First-principles data

According to HSE06, Ba3Au2Cd2As4 (P-3m1) has a heat of formation of -0.92 eV atom⁻¹. According to LDA, monoclinic TaMo2N (C2/m) (remark: doubtful: it includes the strain energy of another functional's geometry) has a heat of formation of -0.56 eV atom⁻¹. According to r2SCAN, Cd3ZnO4 (Pm) has a heat of formation of -1.27 eV atom⁻¹. At the vdW-DF2 level, CsNbO3 (R3m) shows a heat of formation of -2.73 eV atom⁻¹. At the HSE06 level, hexagonal ScPtZn (P-62m) shows a heat of formation of -1.02 eV atom⁻¹. At the HSE06 level, Pb3Hf2O7 (I4/mmm) shows a heat of formation of -2.22 eV atom⁻¹. According to PET-OMat-S (machine-learned potential), monoclinic CdSnS2 (C2/m) has a heat of formation of -0.45 eV atom⁻¹. According to rVV10, cubic MgTiIrZn (F-43m) has a heat of formation of -0.44 eV atom⁻¹. At the LDA level, rhombohedral ordered Sr0.5Ca0.5O (R-3m) (remark: doubtful: it includes the strain energy of another functional's geometry) shows a heat of formation of -3.18 eV atom⁻¹. At the rSCAN level, cubic Pb7Si (P-43m) shows a heat of formation of 0.26 eV atom⁻¹. According to MACE-MPA-0 (machine-learned potential), NaLiPd3O4 (Imm2) has a heat of formation of -0.98 eV atom⁻¹. According to r2SCAN, monoclinic MnHgSeTe (Cm) has a heat of formation of -0.47 eV atom⁻¹. According to PBEsol, rhombohedral In5P2AsBi2 (R3m) has a heat of formation of -0.03 eV atom⁻¹. At the HSE06 level, tetragonal ordered Cs0.5Rb0.5CaBi (P4mm) shows a heat of formation of -0.82 eV atom⁻¹. At the PBEsol level, cubic LiNbCu4 (F-43m) shows a heat of formation of 0.13 eV atom⁻¹. At the PBEsol level, tetragonal IrCu3 (I4/mmm) shows a heat of formation of 0.16 eV atom⁻¹. According to LDA, tetragonal CsNa2Au3 (P4/mmm) (remark: doubtful: it includes the strain energy of another functional's geometry) has a heat of formation of -0.15 eV atom⁻¹. At the PBEsol level, tetragonal ScMnPt2 (I4/mmm) shows a heat of formation of -0.76 eV atom⁻¹. Measurements on La2O3 (P-3m1) find a formation enthalpy of -435 kcal/mol, or -3.77 eV/atom (298 K). At the r2SCAN level, rhombohedral La2O3 (lanthana) (R-3) shows a heat of formation of -3.58 eV atom⁻¹. According to r2SCAN, calcium ferrite-type strontium indate has a heat of formation of -2.24 eV atom⁻¹. At the SevenNet-l3i5+D3(BJ) (machine-learned potential) level, monoclinic ScSbO4 (P2/c) shows a heat of formation of -2.43 eV atom⁻¹. Experiment gives GeTe (R3m) a formation enthalpy of -0.2565 eV/atom (powder, 298 K). At the optB88-vdW level, orthorhombic GeTe (germanium monotelluride) (Pnma) (remark: doubtful: it includes the strain energy of another functional's geometry) shows a heat of formation of -0.12 eV atom⁻¹. At the PET-OMat-S (machine-learned potential) level, TiAgAl2 (P4mm) shows a heat of formation of -0.12 eV atom⁻¹. According to r2SCAN+D3(BJ)-ATM, monoclinic ordered In2Se1.5S1.5 (Cm) has a heat of formation of -0.74 eV atom⁻¹. At the PET-OMAD-S+D3(BJ) (machine-learned potential) level, Na4HCl2Br (P2/m) shows a heat of formation of -1.44 eV atom⁻¹. According to LAK, orthorhombic ordered Cd0.2Hg0.8S0.2Te0.8 (Imm2) (remark: doubtful: it includes the strain energy of another functional's geometry) has a heat of formation of -0.15 eV atom⁻¹. According to rev-vdW-DF2, orthorhombic ordered In0.2Al0.8Sb (Imm2) (remark: doubtful: it includes the strain energy of another functional's geometry) has a heat of formation of -0.14 eV atom⁻¹. At the OFR2 level, tetragonal Si3Ge2Sn (I-4m2) shows a heat of formation of 0.07 eV atom⁻¹. At the OFR2 level, rhombohedral InAl2 (R-3m) shows a heat of formation of 0.23 eV atom⁻¹. According to r2SCAN, orthorhombic Hf2TiV6Mn3 (Immm) has a heat of formation of 0.01 eV atom⁻¹. According to r2SCAN, rhombohedral ordered Ge0.375Sn0.625 (R3m) has a heat of formation of 0.09 eV atom⁻¹. At the r2SCAN+rVV10 level, Ge2PtSe5S (Cm) shows a heat of formation of -0.33 eV atom⁻¹.